PBEsol gives tetragonal TlInCd$_2$F$_4$Cl$_2$ (space group I4mm) (at a pressure of 4 GPa) (remark: doubtful: two programs disagree under PBEsol) an ε(0) of 21.1. In experiments on InTi2C (P63/mmc), the density is 6.19 g/cm³ (X-ray diffraction). r2SCAN gives rhombohedral InTi$_2$C (space group R3m) a density of 6.146 g cm⁻³, a mean NN distance of 2.346 Å, a cell parameter a of 3.126 Å, a unit-cell parameter c of 21.32 Å and a mean In-site bond distance (CN = 12) of 3.081 Å. r2SCAN predicts that trigonal Ta$_2$HfSi$_3$C$_6$ (space group P3m1) (remark: without LO-TO splitting) has a highest optical phonon frequency at Γ of 779 cm^-1. When unstrained ScCuO2 (3-layer polytype, R-3m) is measured, the optical gap is 3.88 eV (powder, UV-vis absorption spectra). r2SCAN gives delafossite ScCuO$_2$ (space group R$\bar{3}$m) ([0001] axis strained uniaxially by -3.6%) a computed E$_g$^dir of 2.531 eV.